Calculated properties

Crystal & Space group & Case & expt. & Method & Remark & Result \\
\hline
NbIr3Ga2 & P4/mmm, No. 123 & under 5 GPa & - & hybrid DFT (HSE06) & doubtful & shear modulus (Hill average) 130.4 GPa; Young's modulus (Hill average) 340.5 GPa; elastic constant C11 474.2 GPa; elastic constant C12 192.0 GPa; Poisson's ratio (Hill average) 0.306; longitudinal speed of sound in a polycrystal 5.420 km/s \\
MgSc2Se2S2 & C2, No. 5 & - & - & DFT-PBEsol & - & energy of formation -1.42 eV per atom \\
antiferrodistortive strontium titanium trioxide & - & -0.75% (110) biaxial strain & unstrained SrTiO3 (perovskite, I4/mcm): band gap 3.22 eV (single crystal, 8 K, photoluminescence) & hybrid DFT (HSE06) & - & calculated band gap 3.35 eV \\
Pd2SbTe3 & P-3m1, No. 164 & - & - & PET-OMat-S (machine-learned potential) & - & volume 25.1 Å³ per atom \\
Ag2Au & P-3m1, No. 164 & - & - & PET-OMat-S (machine-learned potential) & - & bulk modulus 101 GPa \\
Nb5O2 & I4/mmm, No. 139 & - & - & HSE06+D3(BJ) & - & density of states within about 0.2 eV of the Fermi level 0.466 states/eV per atom; shear modulus (Hill average) 78.99 GPa; Young's modulus (Hill average) 214.1 GPa; elastic constant C11 367.0 GPa; elastic constant C12 235.0 GPa; elastic constant C13 139.5 GPa \\
Sc2FeAl4Si2 & I4/mmm, No. 139 & - & - & DFT (r2SCAN) & - & calculated band gap 0.00 eV \\
C2H4N4 & P21/c, No. 14 & under 0.5 GPa & - & HSE06+D3(BJ) & - & calculated band gap 6.25 eV \\
SiZr3O8 & P-4m2 & - & - & MACE-MPA-0 (machine-learned potential) & - & volume 11.3 Å³ per atom \\
Ba3HfGeO7 & I4mm & - & - & DFT (r2SCAN) & - & density 7.255 g/cm³; mean distance to the nearest neighbour 2.173 Å; lattice constant a 4.096 Å; lattice constant c 21.15 Å; mean distance from the Ba site to its first shell of neighbours 2.848 Å \\
PdAgCuO4 & Imma, No. 74 & +0.5% (001) biaxial strain & - & DFT (r2SCAN) & - & lattice constant a 5.636 Å; lattice constant b 6.208 Å; lattice constant c 9.504 Å; density 6.828 g/cm³; mean distance to the nearest neighbour 1.994 Å; shortest distance from Cu to its first shell of neighbours 1.914 Å \\
Ti2AlO & P63/mmc, No. 194 & - & - & DFT-PBEsol & - & elastic constant C33 285.6 GPa; elastic constant C44 109.5 GPa; Poisson's ratio (Hill average) 0.258; longitudinal speed of sound in a polycrystal 7.997 km/s; transverse speed of sound in a polycrystal 4.569 km/s; elastic Debye temperature 648.8 K \\
C10H12P2O4 & P-1, No. 2 & under 0.5 GPa & - & rVV10 & - & hole mass (harmonic mean over directions) 2.044 m_e \\
Ge8Si7C & R3m, No. 160 & - & - & DFT (r2SCAN) & - & energy of formation 0.17 eV per atom \\
FeCo3Ge & Cmcm, No. 63 & under 2 GPa & - & vdW-DF2 & - & net moment 1.28 μB per atom \\
NaLiBeGeSe4 & I-4 & +1% uniaxial strain along [001] & - & PET-MAD-S 1.6 (machine-learned potential) & - & volume 23.2 Å³ per atom \\
FeNi9Cu2 & P4/mmm, No. 123 & +2.4% strain applied along the [001] axis & - & WC & - & net moment 0.61 μB per atom \\
Hg4STe3 & R3m, No. 160 & - & - & DFT (r2SCAN) & - & volume 33.2 Å³ per atom \\
orthorhombic calcium zirconium trioxide & Pnma, No. 62 & - & refractive index 2.06 (orthorhombic perovskite, at 589 nm, greatest principal value) & G0W0+BSE & - & refractive index at 589 nm with excitons 2.084 \\
HfV & Pm-3m, No. 221 & ↑↑ spin arrangement & - & OFR2 & - & density of states within about 0.4 eV of the Fermi level 0.982 states/eV per atom; spin polarisation near the Fermi level -26.22 %; largest spin moment on one atom 1.991 μB \\
C4H4N8O2 & P21/c & -2.4% uniaxial strain along [001] & unstrained C4H4N8O2 (P21/c): volume 10.03 Å³/atom (153 K, diffraction) & HSE06+D3 & - & volume 10.1 Å³ per atom \\
zeta′-Au5Sn & - & -4.5% (11-20) biaxial strain & unstrained Au5Sn (R32): volume 17.88 Å³/atom (diffraction) & DFT (r2SCAN) & - & volume 18.6 Å³ per atom \\
C5N4 & R3c & - & - & r2SCAN+D3(BJ) & - & calculated band gap 6.13 eV \\
Pt3Ir2CuAl6 & Cmmm, No. 65 & keeping the Pt3Ni2CuAl6 lattice & - & DFT (LDA) & - & density of states within about 0.4 eV of the Fermi level 0.307 states/eV per atom \\